Calculated properties

CuTi3N2 in No. 194 / HISS / mean density of states in a window of roughly ±0.4 eV centred on E_F: 0.411 states/eV per atom
L10 NiMn in No. 123 / HSE06 / mean density of states in a window of roughly ±0.4 eV centred on E_F: 0.264 states/eV per atom / ω_max(Γ) of the simulation cell: 261.0 cm^-1 / largest local spin magnetic moment μ_spin: 4.280 μ_B
Mo3TiSe2Te6 in No. 156 / r2SCAN+rVV10 / mean density of states in a window of roughly ±0.4 eV centred on E_F: 0.238 states/eV per atom
SnCoGe in No. 216 / LDA / mean density of states in a window of roughly ±0.4 eV centred on E_F: 0.580 states/eV per atom / alloy formation enthalpy from the Fm-3m parent compounds CoSn2 and CoGe2: 45.24 meV per atom / ω_max(Γ) of the simulation cell: 221.4 cm^-1
Pb2SnBa6Ge3 in No. 5 / LDA / mean density of states in a window of roughly ±0.4 eV centred on E_F: 0.481 states/eV per atom
Co2Ca2CSi in No. 12 / r²SCAN / mean density of states in a window of roughly ±0.4 eV centred on E_F: 0.376 states/eV per atom
BaTeSeS in No. 25 / HSE12s / mean density of states in a window of roughly ±0.4 eV centred on E_F: 0.103 states/eV per atom / ω_max(Γ) of the simulation cell: 248.4 cm^-1
In2Ti6ON in No. 225 / LDA (VWN) / mean density of states in a window of roughly ±0.4 eV centred on E_F: 1.225 states/eV per atom / largest local spin magnetic moment μ_spin: 0.000 μ_B
Ni3Ru3Mo2NbW3 in No. 2 / PBEsol (remark: doubtful: the average over energy may be far from the value at the Fermi level itself, and can even change the other way) / mean density of states in a window of roughly ±0.4 eV centred on E_F: 0.656 states/eV per atom
Sc3ZnC in Pm-3m / MS0 / mean density of states in a window of roughly ±0.4 eV centred on E_F: 0.847 states/eV per atom
TaV3C4 in Pm-3m / r2SCAN+rVV10 / mean density of states in a window of roughly ±0.4 eV centred on E_F: 0.521 states/eV per atom
Al4Ga2N5P in No. 156 / BEEF-vdW / mean density of states in a window of roughly ±0.4 eV centred on E_F: 0.047 states/eV per atom
GaBNSb in No. 8 / BLYP / mean density of states in a window of roughly ±0.4 eV centred on E_F: 0.135 states/eV per atom
Zr2PSeS in P2/m / r²SCAN / mean density of states in a window of roughly ±0.4 eV centred on E_F: 0.309 states/eV per atom
η-Mn3N2 in I4/mmm, +1.5% biaxial strain in the (001) plane / HSE06 / mean density of states in a window of roughly ±0.4 eV centred on E_F: 0.148 states/eV per atom / ω_max(Γ) of the simulation cell: 660.4 cm^-1 / largest local spin magnetic moment μ_spin: 3.955 μ_B / strain energy per atom: 4.881 meV per atom / average in-plane stress (tensile positive): 4.371 GPa [observed: unstrained Mn3N2 (I4/mmm): ordered moment = 3.4 μB (for Mn, 11 K, neutron powder diffraction)]
Mo3Nb2Ta in No. 123 / WC / mean density of states in a window of roughly ±0.4 eV centred on E_F: 0.742 states/eV per atom
InAu in No. 129 / LDA (VWN) / mean density of states in a window of roughly ±0.4 eV centred on E_F: 0.300 states/eV per atom
Al4YSr in No. 216 / r²SCAN / mean density of states in a window of roughly ±0.4 eV centred on E_F: 0.500 states/eV per atom
Rh4Zr4Zn3Mg in No. 107 / HSE06 / mean density of states in a window of roughly ±0.4 eV centred on E_F: 0.452 states/eV per atom / alloy formation enthalpy from the P4/nmm parent compounds MgZrRh and ZnZrRh: -2.223 meV per atom
Al8As3N5 in I-4m2 / HSE06 / mean density of states in a window of roughly ±0.4 eV centred on E_F: 0.128 states/eV per atom
V4W2ZrHfGe4 in No. 107 / LDA / mean density of states in a window of roughly ±0.4 eV centred on E_F: 0.597 states/eV per atom
YIn3Sc4Te4 in I4mm / TM / mean density of states in a window of roughly ±0.4 eV centred on E_F: 0.879 states/eV per atom
Bi2Sc6SbS3 in No. 12, -0.8% uniaxial strain along [010] / r²SCAN / mean density of states in a window of roughly ±0.4 eV centred on E_F: 0.474 states/eV per atom / strain energy per atom: 0.455 meV per atom / applied uniaxial stress (σ > 0 for tension): -0.862 GPa
Sn3GaCo4 in No. 47 / r2SCAN+rVV10 / mean density of states in a window of roughly ±0.4 eV centred on E_F: 0.253 states/eV per atom / spin polarization ratio near the Fermi energy: 8.41 % / largest local spin magnetic moment μ_spin: 0.978 μ_B
Hf3Ti3Mo2Ga4 in C2/m / r²SCAN / mean density of states in a window of roughly ±0.4 eV centred on E_F: 0.445 states/eV per atom / ω_max(Γ) of the simulation cell: 287.8 cm^-1 / alloy formation enthalpy from the Cmmm parent compounds Ti3MoGa2 and Hf3MoGa2: 30.12 meV per atom
Nb4Se5STe2 in No. 1 / HSE06+D3(BJ) / mean density of states in a window of roughly ±0.4 eV centred on E_F: 0.460 states/eV per atom
Mn4Rh4BiSb3 in P-43m / r2SCAN+rVV10 / mean density of states in a window of roughly ±0.4 eV centred on E_F: 0.595 states/eV per atom / spin polarization ratio near the Fermi energy: 3.28 % / largest local spin magnetic moment μ_spin: 4.072 μ_B / alloy formation enthalpy from the F-43m parent compounds MnRhSb and MnRhBi: 0.873 meV per atom
Ru2Ti3Al in Amm2 / PBEsol (remark: doubtful: it relaxed to a cell whose proportions differ from the given one's by over 8%) / mean density of states in a window of roughly ±0.4 eV centred on E_F: 1.069 states/eV per atom / ω_max(Γ) of the simulation cell: 357.6 cm^-1 / alloy formation enthalpy from the I4/mmm parent compounds RuAl2 and RuTi2: 25.34 meV per atom
Ni2CuPt3Nb6 in No. 12 / r2SCAN-L / mean density of states in a window of roughly ±0.4 eV centred on E_F: 0.711 states/eV per atom
PtB in No. 139 / HISS+SOC / mean density of states in a window of roughly ±0.4 eV centred on E_F: 0.073 states/eV per atom
InZn2SrSi in No. 5 / OFR2 / mean density of states in a window of roughly ±0.4 eV centred on E_F: 0.229 states/eV per atom
Au6Sb3Te2Se in No. 8 / r²SCAN / mean density of states in a window of roughly ±0.4 eV centred on E_F: 0.400 states/eV per atom / ω_max(Γ) of the simulation cell: 147.2 cm^-1 / alloy formation enthalpy from the R3m parent compounds Au2SbTe and Au2SbSe: 2.402 meV per atom